Computed values

tetragonal AgGaS2 by r2SCAN -> lattice constant a 5.749 Å, lattice constant c 10.40 Å, density 4.670 g/cm³, mean distance to the nearest neighbour 2.353 Å, shortest distance between two atoms 2.287 Å; vs measured: a = 5.755 Å, density = 4.7 g/cm³ (chalcopyrite, 298 K)
quartz (SiO2) [P3221], Ge_Si defect, 1 in 9 by PBEsol -> lattice constant a 4.950 Å, lattice constant c 5.456 Å, mean distance from the doped site to its 4 nearest neighbours 1.738 Å, change in volume per atom 0.536 %
ordered Si1.5Ge0.5C [Imm2] by PBEsol -> lattice constant a 3.202 Å, lattice constant b 10.13 Å, lattice constant c 4.818 Å
ordered Ge1.5Si1.5N4 [R3] by PBE -> lattice constant a 9.442 Å, lattice constant c 5.795 Å
CoCuAl [F-43m], In substituting for Al, 1 in 8 by r2SCAN (remark: doubtful: the cells may differ in a second way, such as a distortion that only some of them made, so their differences needn't come from the stated change) -> lattice constant a 5.626 Å, mean distance from the doped site to its 4 nearest neighbours 2.576 Å, change in volume per atom 4.708 %
Ba3TaTi2O9 [Cmmm] by PBEsol -> lattice constant a 5.672 Å, lattice constant b 17.01 Å, lattice constant c 4.011 Å
zircon LuVO4 by r2SCAN -> lattice constant a 7.016 Å, lattice constant c 6.215 Å; vs measured: a = 7.025, c = 6.235 Å (powder)
ordered Ta0.5Nb0.5S2 [P-3m1], Br_S defect (site 1 of 4), 12.5% Br by PBE+D3(BJ) -> lattice constant a 3.323 Å, lattice constant c 23.59 Å, mean distance from the doped site to its 3 nearest neighbours 2.693 Å, change in volume per atom 2.267 %
wurtzite BP by PBE -> lattice constant a 3.198 Å, lattice constant c 5.303 Å
bcc Li by PBEsol -> lattice constant a 3.445 Å, density 0.564 g/cm³, mean distance to the nearest neighbour 2.984 Å, mean distance from Li to its 8 nearest neighbours 2.984 Å; vs measured: a = 3.491 Å, density = 0.53 g/cm³ (bcc, 293 K)
Li2BiNbO6 [R3] by PBEsol -> lattice constant a 5.221 Å, lattice constant c 14.01 Å, density 6.202 g/cm³, mean distance to the nearest neighbour 1.970 Å, mean distance from Li to its 3 nearest neighbours 2.008 Å
gray tin (Sn), B_Sn defect, 1 in 32 by r2SCAN -> lattice constant a 6.474 Å, mean distance from the doped site to its 4 nearest neighbours 2.346 Å, change in volume per atom -4.196 %
hexagonal ZnS by PBE -> lattice constant a 3.852 Å, lattice constant c 6.315 Å; vs measured: a = 3.823, c = 6.261 Å (hexagonal, 299 K)
In2PAs [R3m] by PBEsol -> lattice constant a 4.230 Å, lattice constant c 41.45 Å, density 5.205 g/cm³, mean distance to the nearest neighbour 2.575 Å, shortest distance between two atoms 2.548 Å
Heusler FeCo2Ge by PBEsol -> lattice constant a 5.666 Å; vs measured: a = 5.738 Å (298 K)
ordered MoS0.5Te1.5 [Pmc21] by rev-vdW-DF2 -> lattice constant a 3.439 Å, lattice constant b 5.940 Å, lattice constant c 13.94 Å, density 7.076 g/cm³, mean distance to the nearest neighbour 2.571 Å, mean spacing of the layers 6.971 Å
MoGe2 [Pnma], Si substituting for Ge (10-fold site), 6.25% Si by PBEsol -> lattice constant a 6.307 Å, lattice constant b 3.427 Å, lattice constant c 8.543 Å, mean distance from the doped site to its 10 nearest neighbours 2.756 Å, change in volume per atom -0.560 %
RuCoNi2Si8 [R-3m] by PBE -> lattice constant a 3.842 Å, lattice constant c 38.42 Å, density 5.091 g/cm³, mean distance to the nearest neighbour 2.345 Å, mean distance from Ni to its 8 nearest neighbours 2.362 Å
Ga3Nb3N8 [Pm] by PBE -> lattice constant a 8.177 Å, lattice constant b 3.343 Å, lattice constant c 8.232 Å
ordered Ta0.5Nb0.5Sb [Imm2] by PBE -> lattice constant a 3.721 Å, lattice constant b 3.749 Å, lattice constant c 12.28 Å, density 10.03 g/cm³, mean distance to the nearest neighbour 2.803 Å, shortest distance between two atoms 2.799 Å
ordered TlGaS0.5Se1.5 [P3m1] by PBE+D3(BJ) -> lattice constant a 3.910 Å, lattice constant c 16.33 Å, density 6.275 g/cm³, mean distance to the nearest neighbour 2.572 Å, mean distance from Ga to its 4 nearest neighbours 2.547 Å
CuZn2AlSe4 [I-42m] by PBE -> lattice constant a 5.698 Å, lattice constant c 11.31 Å
TaWMo2N4 [P3m1] by PBEsol -> lattice constant a 2.846 Å, lattice constant c 11.45 Å
Sr2PdO3 [Immm] by r2SCAN -> lattice constant a 3.540 Å, lattice constant b 4.005 Å, lattice constant c 12.82 Å; vs measured: a = 3.544, b = 3.97, c = 12.84 Å (diffraction, on the paper's own axes)
RuPt [P4/mmm], Pd substituting for Pt, under -1.6% of biaxial strain in the (001) plane, 6.25% Pd by PBEsol -> lattice constant a 2.656 Å
ordered In0.25Ga0.25Al0.5Sb0.25As0.75 [Pm], Te_Sb defect, 1 in 4 by PBEsol -> lattice constant a 7.221 Å, lattice constant b 4.161 Å, lattice constant c 7.257 Å, mean distance from the doped site to its 4 nearest neighbours 2.740 Å, change in volume per atom 0.484 %
HgAl2S4 [I41/amd] by PBE -> lattice constant a 7.355 Å, lattice constant c 10.39 Å
ordered Ge0.625Si0.375 [Cm] by PBEsol -> lattice constant a 13.10 Å, lattice constant b 3.951 Å, lattice constant c 6.842 Å
Sn2GeSiO8 [C2/m], Bi substituting for Sn, 1 in 6 by LDA -> lattice constant a 9.063 Å, lattice constant b 6.035 Å, lattice constant c 4.554 Å, mean distance from the doped site to its 6 nearest neighbours 2.153 Å, change in volume per atom 2.385 %
ordered MgSn0.5Si0.5N2 [I-4], Ge_Si defect, 1 in 4 by LDA -> lattice constant a 4.683 Å, lattice constant c 8.818 Å, mean distance from the doped site to its 4 nearest neighbours 1.856 Å, change in volume per atom 1.251 %
AgCuIn2Te4 [I-4] by PBE -> lattice constant a 6.449 Å, lattice constant c 12.69 Å
MoS2, ultrathin sheet by LDA -> lattice constant a 3.116 Å, mean distance to the nearest neighbour 2.375 Å, height between the outermost atoms 3.103 Å, mean distance from S to its 3 nearest neighbours 2.376 Å